* Cs2Pt2NiSe4 [Fmmm]: r²SCAN+rVV10 heat of formation -0.8 eV per atom
* BeCdSe2 [P-4m2], neutral Se vacancy, 32-atom cell: DFT (r2SCAN) largest host-atom relaxation distance 0.673 angstrom
* SnCa<sub>3</sub>Se<sub>4</sub>, thin film exposing the (110) face, approximately 12 Å thick, {100} in cubic notation, with magnesium replacing the outermost calcium: DFT (r2SCAN) computed bandgap energy 1.5 eV
* (110)-oriented InAu<sub>2</sub>Mg<sub>3</sub> surface [P4/mmm, #123], film 9.4 angstroms in thickness: DFT-LDA D(E) averaged from about 0.2 eV below to about 0.2 eV above E<sub>F</sub> 0.365 states/eV per atom
* PtAg<sub>3</sub>Sr<sub>12</sub> [R-3, #148]: DFT (PBEsol) heat of formation -0.2 eV per atom
* (100)-oriented Zn<sub>2</sub>WTi<sub>5</sub> surface [I4/mmm, #139], film 11.3 angstroms in thickness: DFT (r2SCAN) work function φ 4.3 eV
* InSc<sub>4</sub>N<sub>3</sub> [P6<sub>3</sub>/mmc, #194]: DFT (r2SCAN) a-axis length 3.226 angstrom, c 25.18 angstrom
* Cu2CdGeSe2Te2 [Fmm2], Ag substituting for Cu, 25% Ag: DFT (r2SCAN) a-axis length 8.512 angstrom, unit-cell edge length b 8.595 angstrom, c 11.64 angstrom, average bond length at the dopant site (4 nearest neighbors) 2.677 angstrom, change in cell volume per atom 3.120 %
* Y<sub>2</sub>CS [P6<sub>3</sub>/mmc, #194]: SevenNet-0 (machine-learned potential) elastic modulus C<sub>44</sub> 58.35 GPa, isotropic Poisson ratio (VRH) 0.269, longitudinal sound speed in the polycrystalline material 6.122 km s⁻¹, S-wave velocity of the polycrystalline material 3.440 km s⁻¹, Debye temperature from elastic constants 425.4 K
* ordered Hf<sub>0.5</sub>Zr<sub>0.5</sub>Cr<sub>2</sub> [F-43m, #216], neutral point defect Cr<sub>Hf</sub>, calculated in a cell of 24 atoms: MS2 D(E) averaged from about 0.4 eV below to about 0.4 eV above E<sub>F</sub> 0.814 states/eV per atom, spin polarization around the Fermi energy 9.30 %, net spin magnetization integrated over the cell 0.118 Bohr magnetons, maximum local spin moment 2.723 Bohr magnetons
* MgTiTa [P4/nmm], (110) surface, 4.6 Å film: HSEsol computed bandgap energy 0.0 eV
* Nb4VMo3Cr16 [P-43m]: MS-PBEl (remark: doubtful: it includes the strain energy of another functional's geometry) formation energy referenced to the F-43m phases of NbVCr<sub>4</sub> and NbMoCr<sub>4</sub> 0.349 meV per atom
* Fe<sub>2</sub>SrP<sub>4</sub> [I4/mmm, #139], point defect Zn<sub>Fe</sub>, 1 of 8 replaced: DFT (r2SCAN) a-axis length 6.690 angstrom, c 5.374 angstrom, average bond length at the dopant site (4 nearest neighbors) 2.341 angstrom, change in cell volume per atom 3.710 %
* (11-20)-oriented ordered Rb<sub>2</sub>S<sub>0.5</sub>Se<sub>0.5</sub> surface [R-3m, #166], film 8.3 angstroms in thickness: hybrid DFT (HSE06) mean NN distance 3.322 angstrom, z<sub>max</sub> − z<sub>min</sub> of the slab's atomic positions 5.646 angstrom, minimum interatomic distance 3.269 angstrom
* ordered Si<sub>0.5</sub>Sn<sub>0.5</sub> [Pmna, #53]: DFT (r2SCAN) a-axis length 4.191 angstrom, unit-cell edge length b 8.543 angstrom, c 5.943 angstrom, calculated density 4.582 g/cc, mean NN distance 2.488 angstrom, d<sub>min</sub> (non-H atoms only) 2.376 angstrom
* Ag3AuSe2 [I4132], Bi substituting for Se, 6.25% Bi: hybrid DFT (HSE06) computed largest energy gap near the Fermi level 0.490 eV, computed occupied-unoccupied gap 0.000 eV; vs observed: undoped Ag3AuSe2 (I4132): band gap = 0.9 eV (powder, diffuse reflectance)
* Mo<sub>5</sub>Ta<sub>4</sub> [Fmmm, #69]: DFT-LDA computed bandgap energy 0.0 eV
* HfRhP [P31m], neutral Rh-on-P antisite (next to 3 Hf and 6 Rh), 27-atom cell: hybrid DFT (HSE06) D(E) averaged from about 0.4 eV below to about 0.4 eV above E<sub>F</sub> 0.394 states/eV per atom
* (100)-oriented SnNi<sub>2</sub>U<sub>2</sub> surface [P4/mbm, #127], film 10.0 angstroms in thickness: DFT (PBEsol) work function φ 3.5 eV
* (100)-oriented Mo<sub>4</sub>WNb<sub>2</sub> surface [Fmm2, #42], film 4.7 angstroms in thickness: DFT (r2SCAN) D(E) averaged from about 0.2 eV below to about 0.2 eV above E<sub>F</sub> 0.781 states/eV per atom
* YPSe<sub>4</sub> [P-1, #2], point defect As<sub>Se</sub> (site 1 of 4), 1 of 16 replaced: r²SCAN+D3(BJ) a-axis length 6.726 angstrom, unit-cell edge length b 6.905 angstrom, c 6.933 angstrom, d<sub>avg</sub> (doped site to nearest atom) 2.248 angstrom, change in cell volume per atom -1.562 %
* CrV<sub>3</sub>Zr<sub>2</sub> [R-3m, #166], point defect Ti<sub>V</sub>, 1 of 12 replaced: r²SCAN+SOC D(E) averaged from about 0.4 eV below to about 0.4 eV above E<sub>F</sub> 1.334 states/eV per atom
* In<sub>6</sub>N<sub>5</sub>As [P31m, #157], neutral point defect As<sub>In</sub> (site 1 of 3), supercell size: 36 atoms, reference: pure elements: DFT (r2SCAN) (remark: doubtful) ΔE<sub>f</sub> 2.7 eV
* (110)-oriented In<sub>2</sub>KClBr<sub>2</sub> surface [I4/mmm, #139], film 6.4 angstroms in thickness: hybrid DFT (HSE06) computed bandgap energy 3.4 eV